Mg3Pd (P63cm): calculated and measured properties

### Lattice constant c
| source | value | notes |
|---|---|---|
| measured | 8.422 Å | 293 K, diffraction |
| DFT-r2SCAN | 8.291 Å | calculated |

### Volume
| source | value | notes |
|---|---|---|
| measured | 19.39 Å³/atom | 293 K, diffraction |
| DFT-r2SCAN | 19.19 Å³/atom | calculated |

### Lattice constant a
| source | value | notes |
|---|---|---|
| measured | 7.987 Å | 293 K, diffraction |
| DFT-r2SCAN | 8.009 Å | calculated |